Within r²SCAN, LuTi5Pt5AuGe6 in Cm is found to have a total magnetic moment per atom of 0.00 μB per atom.
Within r²SCAN, the (100) surface plane of RhAsSe in P213, cubic is found to have a surface formation energy of 1.09 J m-2.
Within the study of adsorption in HSE06+D4 (starting from r²SCAN's structures), the (001) surface of Nb6ZnC3Sb2 in Cmcm is found to have a ΔE_ads of H (HSE06-D4) of -1.19 eV.
Within r²SCAN, ThTe2 in Pnma is found to have a modulus of rigidity (G) of 23 GPa and a Young's modulus E of 62 GPa.
Within GGA-PBEsol, the (111) surface plane of A15 Mo3Al in Pm-3n, cubic is found to have a work function of 4.18 eV.
Within r²SCAN, CsRbTlAlS4 in C2/c is found to have a density ρ of 3.98 g cm⁻³, a decomposition energy (negative if stable) of 11 meV per atom and a crystal binding energy relative to isolated atoms of 3.53 eV atom⁻¹.
The (21-34) surface plane of Bi6SeO12 in R-3, rhombohedral was studied in r²SCAN, where its surface formation energy equals 0.37 J m-2.
The (011) surface plane of Ca4Sc7ZrO16 in Pmc21, orthorhombic was studied in r²SCAN, where its surface formation energy equals 1.34 J m-2.
Within r²SCAN, the (107) surface plane of Mg2Ti5C2N5 in Immm, orthorhombic is found to have a surface formation energy of 1.41 J m-2.
Within r²SCAN, Ba6MgPd2W3O18 in I4/mmm is found to have a formation energy per atom of -2.59 eV atom⁻¹.
brannerite-type ZnV2O6 was studied in DD-r²SCANH with spin-orbit coupling, where its energy by which the lowest direct gap exceeds the band gap with the DD-r2SCANH functional equals 0.03 eV.
Within r²SCAN, Pd48Zn6As in Pmm2 (remark: the magnetic order is undecided) is found to have a total magnetic moment per atom of 0.14 μB per atom.
Nb4Tl2C3 in P-3m1, trigonal was studied in r²SCAN+rVV10, where its calculated band gap equals 0.00 eV.
Within r²SCAN, the (10-10) surface plane of Cu3Ta7O19 in P63/m, hexagonal is found to have a surface formation energy of 1.41 J m-2.
GeV2F12 in R-3, rhombohedral was studied in r²SCAN+U+rVV10, where its sliding energy barrier equals 1.39 meV Å⁻².
Within r²SCAN, the (110) surface plane of TaInAl2 in I4/mmm, tetragonal is found to have a work function of 4.03 eV.
Within r²SCAN+rVV10, GeS in Pmc21 is found to have a volume per atom of 20.9 Å3/atom. Measurements on GeS (Pnma) find a volume of 20.48 Å³/atom (diffraction).
Within r²SCAN, Fe2OsAlGe2 in I4mm, tetragonal is found to have a total magnetic moment per atom of 0.00 μB per atom.
Within r²SCAN, the (111) surface plane of Li3YN2 in Ia-3, cubic is found to have a valence band maximum below the vacuum level of 2.44 eV.
ThZr2N4 in Pnma, orthorhombic was studied in HSE, where its calculated lowest direct bandgap equals 1.19 eV and its calculated E_gap with SO coupling equals 1.18 eV.
BaAg2SiO4 in I222, orthorhombic was studied in HSE, where its calculated band gap equals 2.04 eV.
Within HSE06+D3, CsGaAlAsTe2 in P2221, orthorhombic is found to have a formation energy per atom of -0.71 eV atom⁻¹.
Within r²SCAN+rVV10, KSe2 in Fmmm, orthorhombic is found to have a formation energy per atom of -0.69 eV atom⁻¹.
The (10-10) surface of θ-TaN in P-6m2 was studied in RPBE (remark: on the Ta side of (10−10), next to Ta), where its activation barrier E_a for N2(ads) dissociation calculated with the RPBE functional equals 1.41 eV.